PBEsol predicts that AlBN2 [No. 160] ((0001) in-plane biaxial strain of -2%) has a theoretical minimum direct band gap of 3.686 eV.
RPBE+D3 gives a freestanding sheet of Sb3GaSe4Te2 a theoretical minimum direct band gap of 0.591 eV.
PBEsol predicts that In2GaAlO6 [R3] has a theoretical minimum direct band gap of 2.265 eV.
PBEsol gives cubic BaZrO3 a theoretical minimum direct band gap of 3.360 eV. Experiment gives it a smallest direct gap of 4.89 eV (cubic perovskite, UV-visible transmittance).
r2SCAN gives InGaAl2N4 [No. 111] a theoretical minimum direct band gap of 2.582 eV.
HSE06@PBE predicts that MoSnSi [No. 153] ((0001) in-plane biaxial strain of -2%) has a theoretical minimum direct band gap of 0.882 eV.
LDA predicts that Na2Cd3Se4 [No. 215] has a theoretical minimum direct band gap of 0.765 eV.
GW (G0W0@PBE) gives hexagonal Ge2Sb2Te5 [No. 164] a theoretical minimum direct band gap of 0.505 eV. In the lab, it shows an optical gap of 0.5 eV (hexagonal).
HSE06@PBE predicts that SnZnSeTe [No. 160] has a theoretical minimum direct band gap of 0.901 eV.
PBE0 predicts that Al4TeSe2S [P3m1] has a theoretical minimum direct band gap of 2.783 eV.
AM05 predicts that YSc4GaN6 [No. 8] has a theoretical minimum direct band gap of 0.363 eV.
GW (G0W0@PBE) predicts that BaTiO3 [No. 221] (in the PbTiO3 lattice) has a theoretical minimum direct band gap of 3.281 eV. As measured, unstrained BaTiO3 (Pm-3m) has a band gap of 3.41 eV (thermal gap from high-temperature equilibrium conductivity (above 600 C), conductivity minimum vs PO2).
HSE06@PBE predicts that CO2 [No. 180] has a theoretical minimum direct band gap of 8.624 eV.
HSE06@PBE predicts that Ge2Si3 [No. 12] ((001) in-plane biaxial strain of -1%) has a theoretical minimum direct band gap of 1.440 eV.
HSE06@PBE gives WSeTe [No. 186] ((0001) in-plane biaxial strain of -0.75%) a theoretical minimum direct band gap of 1.902 eV.
PBEsol gives Cd3ZnSe4 [No. 215] a theoretical minimum direct band gap of 0.615 eV.